With an estimate of Ce³⁺'s light (PBEsol ΔSCF and a learned potential's force constants), we obtain for orthorhombic caesium calcium iodide an estimated Stokes shift of the Ce³⁺ emission of 0.16 eV and an estimated bandwidth of each component of the Ce³⁺ emission doublet at 300 K of 151 meV. With an estimate of the light of Ce³⁺ (PBEsol ΔSCF and a learned potential's force constants), we obtain for ordered LaBr₁.₅Cl₁.₅ (space group #174) an estimated Stokes shift of the Ce³⁺ emission of 0.19 eV and an estimated bandwidth of each component of the Ce³⁺ emission doublet at 300 K of 167 meV. Calculations on TlCaI₃ (space group #63) with an estimate of Ce³⁺'s light (PBEsol ΔSCF and a learned potential's force constants) yield an estimated Stokes shift of the Ce³⁺ emission of 0.19 eV and an estimated bandwidth of each component of the Ce³⁺ emission doublet at 300 K of 168 meV. Calculations on YAcF₆ (space group #174) with an estimate of Ce³⁺'s light (PBEsol ΔSCF and a learned potential's force constants) yield an estimated Stokes shift of the Ce³⁺ emission of 0.27 eV and an estimated bandwidth of each component of the Ce³⁺ emission doublet at 300 K of 204 meV. With an estimate of Ce³⁺'s light (PBEsol ΔSCF and a learned potential's force constants), we obtain for Sr₃AlO₄F (space group #140) an estimated Stokes shift of the Ce³⁺ emission of 0.16 eV and an estimated bandwidth of each component of the Ce³⁺ emission doublet at 300 K of 164 meV. Calculations on Ca₂P₂S₆ (space group #14) with an estimate of Ce³⁺'s light (PBEsol ΔSCF and a learned potential's force constants) yield an estimated Stokes shift of the Ce³⁺ emission of 0.49 eV and an estimated bandwidth of each component of the Ce³⁺ emission doublet at 300 K of 273 meV. With an estimate of Ce³⁺'s light (PBEsol ΔSCF and a learned potential's force constants), we obtain for CaAlSiN3 (space group Cc) an estimated Stokes shift of the Ce³⁺ emission of 0.32 eV and an estimated bandwidth of each component of the Ce³⁺ emission doublet at 300 K of 232 meV.